DFT results

GaAl2N3 (I4/mmm) was studied in GW (G₀W₀@PBE), where its calculated bandgap energy equals 4.0 eV. Measurements on GaAl2N3 (alloy, P63mc) find a band gap of 4.87 eV (film, optical transmittance and reflectance).

InAl2N3 (I-4m2) was studied in GGA-PBEsol, where its calculated bandgap energy equals 1.7 eV.

Y2C (R-3m) (+3% uniaxial strain along [0001], other dimensions held) was studied in DFT-LDA, where its calculated bandgap energy equals 0.0 eV. As measured, unstrained Y2C (R-3m) has a band gap of 0 eV (metallic, no gap).

Within vdW-DF2, ordered AlAs0.5P0.5 (P-4m2) (m/n superlattice, m = 4, n = 4) is found to have a calculated bandgap energy of 1.6 eV.

Within GGA-PBEsol, CuAl3 (Cmmm) is found to have a calculated bandgap energy of 0.0 eV.

Within HSE06@PBE, KLaS2 (R-3m) (under 3 GPa) is found to have a calculated bandgap energy of 3.4 eV. When KLaS2 (R-3m) is measured, the band gap is 3.82 eV (doped, band edge in photoluminescence excitation).

rock-salt PbSe ((111) plane strained biaxially by -1%) was studied in SCAN, where its calculated bandgap energy equals 0.4 eV. Experimentally, unstrained PbSe (halite, Fm-3m) has a band gap of 0.27 eV.

TiRu2 (I4/mcm) (constrained to the TiSb2 lattice) was studied in GGA-PBEsol, where its calculated bandgap energy equals 0.0 eV.

Within HSE06@PBE, wurtzite AlN (P63mc) (+1% biaxial strain in the (0001) plane) is found to have a calculated bandgap energy of 5.3 eV. In the lab, unstrained AlN (wurtzite, P63mc) shows a band gap of 6.2 eV (300 K, direct).

TaMo3 (Pm-3m) was studied in r²SCAN, where its calculated bandgap energy equals 0.0 eV.

chalcopyrite LiGaTe2 (under 2 GPa) was studied in DFT-LDA, where its calculated bandgap energy equals 1.6 eV. When LiGaTe2 (chalcopyrite, I-42d) at ambient pressure is measured, the band gap is 2.41 eV (single crystal, 298 K).

Within HSE06@PBE, BaMg2Sb2 (P-3m1) (+1.6% biaxial strain in the (0001) plane, other dimensions held) is found to have a calculated bandgap energy of 1.4 eV.

Within GW (G₀W₀@PBE), zinc-blende ZnO is found to have a calculated bandgap energy of 1.9 eV. In the lab, it shows a band gap of 3.27 eV (zinc blende).

NaInO2 (R-3m) was studied in PBE0@PBE, where its calculated bandgap energy equals 4.2 eV. Experiment gives it a band gap of 3.9 eV (rhombohedral delafossite, powder, diffuse reflectance spectroscopy).

rock-salt NaCl (Fm-3m) (at 6 GPa) was studied in HSE06@PBE, where its calculated bandgap energy equals 7.2 eV. Measurements on NaCl (Fm-3m) at ambient pressure find an optical gap of 7.9 eV (lowest absorption peak).

Within GW (G₀W₀@PBE), cubic BP (under uniaxial strain of -0.5% in the [110] direction) is found to have a calculated bandgap energy of 1.9 eV. As measured, unstrained BP (F-43m) has a band gap of 2.0 eV (300 K).

InAl2PAs2 (P3m1) (constrained to the GaAl2PAs2 lattice) was studied in HSE06@PBE, where its calculated bandgap energy equals 1.4 eV.

Within PBE0, zinc-blende Si0.5Ge0.5 ((001) plane strained biaxially by -1.5%) is found to have a calculated bandgap energy of 1.6 eV. In the lab, Si0.5Ge0.5 (alloy, amorphous) shows an optical gap of 1.45 eV (film, hydrogenated a-Si,Ge:H, about 50 at.% Ge, glow discharge, Tauc plot).

Within GGA-PBE, In3Sn (I4/mmm) is found to have a calculated bandgap energy of 0.0 eV.

Within PBE+D3, CrB-type CaSi (Cmcm) (-0.8% biaxial strain in the (001) plane) is found to have a calculated bandgap energy of 0.0 eV.

w-BN (P63mc) (+1% biaxial strain in the (10-10) plane) was studied in GGA-PBEsol, where its calculated bandgap energy equals 4.9 eV. As measured, unstrained BN (h-BN, P63/mmc) has a band gap of 6.1 eV.

ZnGeN2 (R-3m) (+1% biaxial strain in (0001), no Poisson relaxation) was studied in DFT-LDA, where its calculated bandgap energy equals 0.6 eV. Experimentally, unstrained ZnGeN2 (Pna21) has a band gap of 3.2 eV (powder, diffuse reflectance at room temperature).

Within HSE06@PBE, KCaF3 fluoroperovskite (Pm-3m) is found to have a calculated bandgap energy of 8.4 eV. In the lab, KCaF3 (Pnma) shows a band gap of 10.86 eV.

Within r2SCAN+D3(BJ), sphalerite (ZnS) (under 1.5 GPa) is found to have a calculated bandgap energy of 2.9 eV. Measurements on ZnS (sphalerite, F-43m) at ambient pressure find a band gap of 3.6 eV (at Γ).